First-principles data

With r²SCAN, we obtain for PdAuCu₂In₈ (I4/mmm) a mean density of states in a window of roughly ±0.4 eV centred on EF of 0.348 states/eV per atom. With r²SCAN, we obtain for Rh₃Co₁₃ (Cmm2) (remark: doubtful: it includes the strain energy of another functional's geometry) an E_f of 0.02 eV per atom. With GGA-PBEsol, we obtain for Fe₉Co₂Ni (P4/mmm) a ρ_calc of 8.537 g/cm³, a mean nearest-neighbor separation of 2.422 Å, an a-axis lattice constant of 3.976 Å, a c lattice constant of 8.358 Å and an avg. NN distance at the Ni site (14 neighbors) of 2.592 Å. With r²SCAN, we obtain for TiTaFeNi (F4̄3m) (remark: doubtful) an elastic Debye temperature θD of 336.6 K. Calculations on HfMo₂CrN₄ (P3m1) with GGA-PBEsol yield an atomic volume of 9.8 Å³/atom. Calculations on Li₃Mg (Fm3̄m) with WC yield a K0 of 19 GPa. Calculations on Ir₂NiCu₅ (C2/m) with PET-OMat-S (machine-learned potential) yield a lowest q = 0 optical phonon frequency ν_opt (minus sign if imaginary) of -77.33 cm-1. With r²SCAN, we obtain for Be₂Zn₃S₅ (R3m) (+2.4% uniaxial strain along [0001], other dimensions held) an E_strained − E_unstrained of 5.319 meV per atom and a uniaxial stress (+ tensile, − compressive) of 4.119 GPa. As measured, ZrSiO4 (zircon, I41/amd) has a formation enthalpy of -2033.4 kJ/mol (298 K). With LAK, we obtain for reidite (ZrSiO4) (I41/a) (remark: doubtful: it includes the strain energy of another functional's geometry) an E_f of -3.40 eV per atom. With HSE06+D3, we obtain for C₁₀H₁₀Au₂Cl₂N₂O₂ (P1̄) (remark: doubtful) a hole effective mass mh* harmonically averaged over directions of 6.178 mₑ. When CsPbBr3 (Pnma) is measured, the hole mass is 0.26 m_e (angle-resolved photoelectron spectroscopy). Calculations on orthorhombic CsPbBr₃ with r²SCAN yield a hole effective mass mh* harmonically averaged over directions of 1.567 mₑ. With optB88-vdW, we obtain for In2SSe2 (Cc) a calculated minimum direct energy gap of 0.680 eV. Calculations on Y₂PN₂ (I4/mmm) with BEEF-vdW yield a calculated electronic band gap of 0.00 eV. With GGA-PBEsol, we obtain for a free-standing 2D crystal of Cd₂SSe an E_f of -0.38 eV per atom. With HSE, we obtain for Pb₅SnSe₆ (P3̄m1) (+3% uniaxial strain along [0001]) a calculated minimum direct energy gap of 0.598 eV, an E_strained − E_unstrained of 3.857 meV per atom and a uniaxial stress (+ tensile, − compressive) of 1.635 GPa. With LDA, we obtain for Sn₅S₇ (P3̄m1) a mean density of states in a window of roughly ±0.4 eV centred on EF of 0.380 states/eV per atom. With TASK, we obtain for Sc₂VAsO₈ (I4̄) a lowest photon energy hν with α ≥ 10 μm⁻¹ of 3.497 eV, a R at 589 nm of 14.89 %, a refractive index n (λ = 589 nm) of 2.256, a k (589 nm) of 0.000, a refractive index n (λ = 193 nm) of 2.526 and a k (193 nm) of 0.766. With optB88-vdW, we obtain for PbSiCSn (Pmm2) (remark: doubtful: it includes the strain energy of another functional's geometry) an E_f of 0.66 eV per atom. With GGA-PBEsol, we obtain for stannite Cu₂CdSiTe₄ (I4̄2m) (-2.4% biaxial strain in the (110) plane) a calculated minimum direct energy gap of 0.279 eV. Calculations on Mg3Cu2In2 (R-3m) with GGA-PBEsol yield a mean density of states in a window of roughly ±0.2 eV centred on EF of 0.288 states/eV per atom, a Hill-averaged shear modulus GH of 21.20 GPa, a VRH-averaged elastic modulus E of 57.01 GPa, a C11 of 113.8 GPa, a C12 of 75.58 GPa and a C13 of 30.21 GPa. Calculations on LaPtAu₂ (C2/c) (at 1.5 GPa) with AM05 yield an atomic volume of 20.8 Å³/atom. Calculations on La2HfO2 (I4/mmm) with HSE yield an E_f of -1.77 eV per atom. Calculations on HfCo₆Ge₆ (P6/mmm) with PET-MAD-S 1.6 (machine-learned potential) yield an atomic volume of 12.8 Å³/atom. Calculations on Ta₄Mo₂C₃ (P3m1) (on the lattice of Ta4Cr2C3) with GGA-PBEsol yield a C44 of 171.6 GPa, a ν_VRH of 0.287, a polycrystalline P-wave velocity of 6.538 km/s, a transverse wave speed cT in a polycrystalline solid of 3.574 km/s and an elastic Debye temperature θD of 514.1 K. With r²SCAN, we obtain for CrCo₂PdN (P4/mmm) (+2.4% uniaxial strain along [001]) an atomic volume of 11.5 Å³/atom. Calculations on CaRuCuSi2 (I-4m2) (-1.5% biaxial strain in the (001) plane, other dimensions held) with GGA-PBEsol yield a mean density of states in a window of roughly ±0.2 eV centred on EF of 0.540 states/eV per atom and an average of the two in-plane principal stresses (tension taken as positive) of -3.958 GPa. With HSE, we obtain for Pd₂Al₃ (P6₃/mmc) a calculated electronic band gap of 0.00 eV. With GGA-PBEsol, we obtain for Gd₂Pd₆In (P3̄m1) a lowest q = 0 optical phonon frequency ν_opt (minus sign if imaginary) of 60.99 cm-1. Calculations on La₃ScPt₄ (P4/mmm) with SevenNet-0 (machine-learned potential) yield a lowest q = 0 optical phonon frequency ν_opt (minus sign if imaginary) of 19.85 cm-1. With SevenNet-0 (machine-learned potential), we obtain for Ni₁₂AlSb₃ (P4/mmm) an E_f of -0.23 eV per atom. With r²SCAN, we obtain for BaMg₂LaFe (P4/mmm) (-2% biaxial strain in the (001) plane) an atomic volume of 27.5 Å³/atom. With GGA-PBEsol, we obtain for Hf₈CoPd₃ (P4/mmm) a ρ_calc of 13.67 g/cm³, a mean nearest-neighbor separation of 2.815 Å, an a-axis lattice constant of 3.211 Å, a c lattice constant of 21.28 Å and a mean first-shell distance ⟨R⟩ for the Hf site of 3.073 Å.